Calculated properties

We ran AM05 on rutile SnO2 [P4_2/mnm] (+0.5% axial strain in the [001] direction) and found that its mean atomic volume is 12.6 A^3/atom. Measurements on unstrained SnO2 (P42/mnm) find a volume of 11.91 Å³/atom (diffraction).

We ran r2SCAN on delafossite CuLaO2 [R-3m] (at 8 GPa) and found that its mean atomic volume is 16.9 A^3/atom. When CuLaO2 (R-3m) at ambient pressure is measured, the volume is 18.10 Å³/atom (diffraction).